{"formula": "HfNbIr4Zn2", "sg": "P4/mmm", "xc": "PBEsol+DMFT", "highest long-lived on-site d-electron moment in the paramagnetic (PM) phase [Bohr magnetons]": 0.035, "max. d-shell μ_inst [Bohr magnetons]": 1.662, "quasiparticle mass enhancement 1/Z": 1.012}
{"formula": "Ge3S4Se2", "sg": "P3m1", "xc": "HSE06+D3(BJ)", "C33 [GPa]": 43.24, "C44 [GPa]": 13.58, "polycrystalline Poisson's ratio ν (Hill average)": 0.234}
{"formula": "CdB2TiO6", "sg": "R-3", "xc": "LDA+U", "theoretical band gap Eg [eV]": 2.9}
{"formula": "HgZnCd2Te4", "sg": "Pmm2", "xc": "DFT (PBEsol)", "heat of formation [eV per atom]": -0.3}
{"formula": "cubic Mn5Sc", "sg": "F-43m", "xc": "DFT (r2SCAN)", "remark": "not the ground state; doubtful", "V/N [Å³/atom]": 17}
{"formula": "tetragonal BiPTl2", "sg": "I-42d", "xc": "MACE-MPA-0 (machine-learned potential)", "compression modulus [GPa]": 35}
{"formula": "cubic Fe2Ni", "sg": "Fd-3m", "xc": "DFT (r2SCAN)", "remark": "doubtful", "lowest Γ-point phonon frequency excluding acoustic modes (imaginary reported as negative) [cm-1]": 35.22}
{"formula": "Ta5Rh", "sg": "P4/mmm", "case": "+2% biaxial strain in the (001) plane", "xc": "WC", "V/N [Å³/atom]": 17}
{"formula": "trigonal N4TiV2Zr", "sg": "P3m1", "xc": "DFT (PBEsol)", "C33 [GPa]": 528.3, "C44 [GPa]": 109.9, "polycrystalline Poisson's ratio ν (Hill average)": 0.368}
{"formula": "orthorhombic Cl4Li2Mg", "sg": "Cmmm", "xc": "TM", "heat of formation [eV per atom]": -2.0}
{"formula": "orthorhombic PtTiZr2", "sg": "Ama2", "xc": "HISS", "average DOS within approximately ±0.2 eV of the Fermi level [states/eV per atom]": 0.722}
{"formula": "tetragonal Cr2La2O3Se2", "sg": "I4/mmm", "xc": "WC", "remark": "not the ground state", "total magnetic moment per atom [μ_B/atom]": 0.9}
{"formula": "monoclinic Cl3Sn", "sg": "C2/m", "xc": "DFT (LDA)", "lowest Γ-point phonon frequency excluding acoustic modes (imaginary reported as negative) [cm-1]": 35.01}
{"formula": "fluorite zirconium(IV) oxide", "measured": "volume 11.34 Å³/atom (diffraction)", "xc": "PET-OMAD-S (machine-learned potential)", "V/N [Å³/atom]": 11}
{"formula": "WC-type SeZr", "sg": "P-6m2", "xc": "DFT (PBEsol)", "V/N [Å³/atom]": 19}
{"formula": "orthorhombic BaGe2Mg2", "sg": "Fmmm", "measured": "BaGe2Mg2 (I4/mmm): volume 24.71 Å³/atom (diffraction)", "xc": "PET-OMat-S (machine-learned potential)", "V/N [Å³/atom]": 25}